Computed values

* (BF₃)₃(OF₂)₂ (C2): HSE06 hybrid DFT calculated E_g^dir 5.99 eV
* CdIr2O4 (Fd-3m): HSE06 hybrid DFT calculated E_g^dir 1.90 eV
* Li₂GeSe₃ (Cmc2₁): HSE06 hybrid DFT calculated E_g^dir 1.50 eV, calculated band gap with SOC 1.45 eV
* KBeH3 (P63/mmc): HSE06 hybrid DFT calculated E_g^dir 3.28 eV
* BaMg₇Al₄Te₁₄ (Cm): r2SCANh calculated E_g^dir 3.06 eV, density 4.12 g cm⁻³
* MgPdF₆ (P3̄1c): r2SCAN meta-GGA calculated E_g^dir 2.30 eV
* KSn₃OsF₃ (Pm3̄m): r2SCAN+rVV10 calculated E_g^dir 2.27 eV
* TlInS₂-II (R3̄m): DFT (PBEsol) calculated E_g^dir 1.00 eV [experimental value: TlInS2 (monoclinic layered, C2/c): smallest direct gap 2.28 eV (300 K, optical measurements)]
* CdGaAlSiAs4 (P-421m): r2SCANh calculated E_g^dir 1.81 eV, calculated band gap with SOC 1.73 eV, density 4.80 g cm⁻³, energy above the convex hull of competing phases 9 meV atom⁻¹
* KCuAlO₃ (Pmma): r2SCAN+U calculated E_g^dir 2.22 eV
* LuNb₃O₆ (P6₃/mcm): r2SCANh calculated E_g^dir 2.01 eV, density 7.36 g cm⁻³
* K4Ca(CN2)3 (R-3m): HSE06 hybrid DFT calculated E_g^dir 4.62 eV
* Ti(TeO₃)₂ (P2₁/c): HSE06 hybrid DFT calculated E_g^dir 4.62 eV
* Na₂MgSi (P6₃/mmc): HSE06+D3 calculated E_g^dir 0.83 eV, density 1.88 g cm⁻³, energy above the convex hull of competing phases -9 meV atom⁻¹
* Cs₂Cu₂GeSe₄ (Ibam): HSE06 hybrid DFT calculated E_g^dir 2.18 eV, density 5.12 g cm⁻³, energy above the convex hull of competing phases 13 meV atom⁻¹
* LiTlS (P4/nmm): HSE06 hybrid DFT calculated E_g^dir 1.95 eV
* MgNb₂O₄ (Pnnm): HSE06 hybrid DFT calculated E_g^dir 2.26 eV
* MgSnVO₃F₃ (P2₁/c): HSE06 hybrid DFT calculated E_g^dir 2.88 eV
* Al₄SnSb₂Se (I4̄2m): HSE06 hybrid DFT calculated E_g^dir 1.55 eV
* Mg₄Se₃S (R3m): HSE06 hybrid DFT calculated E_g^dir 3.69 eV
* CsRb₂Hf₃Ge₃TaO₁₆ (Cm): PBE0 calculated E_g^dir 6.03 eV, density 4.49 g cm⁻³, energy above the convex hull of competing phases 15 meV atom⁻¹
* ScInMoO₆ (Pnc2): HSE06 hybrid DFT calculated E_g^dir 3.33 eV
* NdTa₇O₁₉ (P1): HSE06 hybrid DFT (remark: 4f levels left out) calculated E_g^dir 4.62 eV
* CsCaInS₃ (Cmcm): optB88-vdW calculated E_g^dir 1.88 eV
* LaSb3Te6 (R3m): HSE06 hybrid DFT calculated E_g^dir 0.56 eV
* AgNiCoO₄ (P2/m): HSE06 hybrid DFT calculated E_g^dir 2.08 eV
* HgInAlSe₄ (I4̄): HSE06+D3 calculated E_g^dir 1.92 eV, density 5.94 g cm⁻³, energy above the convex hull of competing phases 7 meV atom⁻¹
* beta-Sr₂SiO₄: HSE06 hybrid DFT calculated E_g^dir 6.38 eV
* Pr₂O₂S (I4/mmm): HSE06 hybrid DFT (remark: 4f levels left out) calculated E_g^dir 3.75 eV
* MgO (Fm3̄m): HSE06 hybrid DFT calculated E_g^dir 6.54 eV [experimental value: band gap 7.67 eV (ground-state structure, not zinc-blende)]
* CdGeTe2 (Pnma): HSE06 hybrid DFT calculated E_g^dir 0.27 eV, calculated band gap with SOC 0.17 eV
* zinc-blende YN: HSE06 hybrid DFT calculated E_g^dir 3.26 eV, density 4.71 g cm⁻³, energy above the convex hull of competing phases 287 meV atom⁻¹ [experimental value: YN (Fm-3m): smallest direct gap 1.45 eV (powder, optical absorption edge), density 5.9 g/cm³]